The (100) face of ordered Sn0.5Ge0.5O2 [P-421m] (6.9-Å-thick slab) was studied in PET-OMAD-S (machine-learned potential), where its surface formation energy equals 1.10 J m⁻².

Within DFT (PBEsol), O substituting for F (site 5 of 5) in K4CuAlF8 [C2/m] (6.25% O) is found to have a unit-cell parameter a of 13.33 Å, a cell parameter along the b axis of 3.960 Å, a c-axis length of 8.330 Å, an average bond length at the dopant site (2 nearest neighbors) of 1.773 Å and a relative change in volume per atom of -3.453 %.

Within DFT (PBE), Br substituting for S in a sheet of MoSTe (1 in 12) is found to have a unit-cell parameter a of 3.382 Å, a thickness between the outermost atoms of 3.666 Å, an average bond length at the dopant site (3 nearest neighbors) of 2.674 Å and a per-atom area change ΔA/A0 of 1.236 %.

The (11-20) face of In2AlAsSb2 [P3m1] (9.0-Å-thick slab) was studied in DFT (PBE), where its average nearest-neighbor distance equals 2.664 Å, its distance between the top and bottom atomic planes of the slab equals 7.760 Å and its minimum interatomic distance equals 2.442 Å.

NaLaZr2O6 [I-42m] was studied in mBJ, where its calculated energy gap equals 4.10 eV.

A 2D form of Mo3SSe3Te2 [Cm] (layer number N = 1) was studied in HSE06@PBE (remark: doubtful), where its ionisation energy equals 5.32 eV.

Measurements on Cd0.5Zn0.5S0.5Se0.5 (wurtzite, P63mc) find a band gap of 2.43 eV (film, 300 K, optical transmission). ordered Cd0.5Zn0.5S0.5Se0.5 [R3m] was studied in PBE0@PBE, where its calculated Eg (direct) equals 2.875 eV.

Within vdW-DF-cx, the (110) face of FeCo2Ni [P4/mmm] (6.9-Å-thick slab) (remark: doubtful: it includes the strain energy of another functional's geometry) is found to have a surface formation energy of 2.91 J m⁻².

Within PET-OMat-S+D3(BJ) (machine-learned potential), W2MoS3Se3 [Cm] is found to have a V/N of 18.9 A^3/atom.

Within DFT (PBE), a substitutional vanadium impurity at the chromium site in a sheet of GeCrTe3 (25% V doping) is found to have a thickness between the outermost atoms of 3.468 Å, an average bond length at the dopant site (6 nearest neighbors) of 2.805 Å and a per-atom area change ΔA/A0 of 0.561 %.

The (10-10) surface of CoZn [P63/mmc] (4.5 Å film) was studied in DFT (PBE), where its average nearest-neighbor distance equals 2.407 Å, its distance between the top and bottom atomic planes of the slab equals 2.772 Å and its minimum interatomic distance equals 2.317 Å.

Within DFT (PBEsol), the (11-20) surface of Zn5S3Se2 [R3m] (5.8 Å film) is found to have an average nearest-neighbor distance of 2.292 Å, a distance between the top and bottom atomic planes of the slab of 4.290 Å and a minimum interatomic distance of 2.238 Å.

MgZnSnO4 [Imma] was studied in DFT (PBE), where its formation energy equals -1.84 eV atom⁻¹.

Within vdW-DF-cx, the (100) face of epsilon-Au3In (9.4-Å-thick slab) is found to have a density of electronic states g(E) within roughly 0.2 eV on either side of the Fermi level of 0.413 states/eV per atom.

The (110) face of Li4NH [I41/a] (5.1-Å-thick slab) was studied in DFT (PBEsol), where its ionisation energy equals 3.35 eV.

PbGeC2 [P3m1] was studied in DFT (PBE), where its V/N equals 15.4 A^3/atom.

Within DFT (PBEsol), a neutral titanium-site vacancy (site 2 of 4) in ordered Zr0.25Ti1.75N [Amm2] (24-atom cell, μi = μi(pure element)) (remark: doubtful: it includes the strain energy of another functional's geometry) is found to have a defect formation enthalpy ΔHf of 4.10 eV.

In experiments on Au (Fm-3m), the mean surface energy is 1.35 J/m² (solid-vapor). Within DFT (PBEsol), the (110) face of face-centered cubic Au (10.1-Å-thick slab) is found to have a surface formation energy of 1.25 J m⁻².

Within PBE+D3(BJ), a sheet of WSTe [R3m] (1 layer) is found to have a calculated energy gap of 1.33 eV.

Within rSCAN, InAlBAs3 [P3m1] is found to have a density of electronic states g(E) within roughly 0.4 eV on either side of the Fermi level of 0.047 states/eV per atom.

In the lab, AlN (P63mc) shows a Poisson's ratio of 0.24 (ceramic, 298 K, hot-pressed). Within rev-vdW-DF2, AlN [P-6m2] is found to have an elastic modulus C44 of 35.87 GPa and a Voigt-Reuss-Hill Poisson ratio ν_VRH of 0.295.

Within DFT (PBE), the (100) face of t-LaVO4 (7.5-Å-thick slab) is found to have an electron affinity of 3.83 eV.

Within SevenNet-0 (machine-learned potential), a neutral sulfur-site vacancy (next to 1 Pt and 2 Sn) in SnPtS2Se2 [Pm] (24-atom cell, μi = μi(pure element)) (remark: doubtful: it includes the strain energy of another functional's geometry) is found to have a defect formation enthalpy ΔHf of 0.73 eV.

Within DFT (PBE), a neutral selenium-site vacancy (2-fold site) in CsFeSe2 [Immm] (32-atom cell, μi = μi(pure element)) is found to have a defect formation enthalpy ΔHf of 1.77 eV.